[r2SCAN+rVV10] CdCu3SbS5 (P21): E_form = -0.4 eV per atom
[r2SCAN meta-GGA] AlSc3N4 (Cmc21): E_form = -2.0 eV per atom
[r2SCAN meta-GGA] Zn2HfGeO6 (Pbca): E_form = -2.3 eV per atom
[r2SCAN meta-GGA] VDyO4 (I41/amd): E_form = -3.3 eV per atom
[HSE06 hybrid DFT] olivine-type Al2BeO4: E_form = -3.1 eV per atom; vs experiment: formation enthalpy = -2301 kJ/mol (298 K, Kubaschewski's thermochemical tables)
[r2SCAN meta-GGA] Ti2Hf5B2 (Pmn21): E_form = -0.4 eV per atom
[r2SCAN meta-GGA] ZrNb2O5 (R-3): E_form = -3.0 eV per atom
[r2SCAN+rVV10] V2TaZrSe6 (P63): E_form = -1.2 eV per atom
[r2SCAN meta-GGA] VAg3O4 (P-421c): E_form = -1.2 eV per atom
[rev-vdW-DF2] S (I222): E_form = 0.0 eV per atom; vs experiment: S (monoclinic, P21/c): formation enthalpy = 0.297 kJ/mol (298 K, relative to rhombic sulfur)
[r2SCAN+rVV10] WMg3P4 (Pca21): E_form = -0.5 eV per atom
[r2SCAN meta-GGA] PbTi9Si2C6 (P-3m1): E_form = -0.9 eV per atom
[r2SCAN+rVV10] Sn2SiO6 (P6322): E_form = -2.1 eV per atom
[r2SCAN+rVV10] SnPbCa2TeSe3 (Cm): E_form = -1.3 eV per atom
[r2SCAN meta-GGA] In2Si (P21/m): E_form = 0.0 eV per atom
[r2SCAN+rVV10] AuSbO2 (P21/c): E_form = -1.1 eV per atom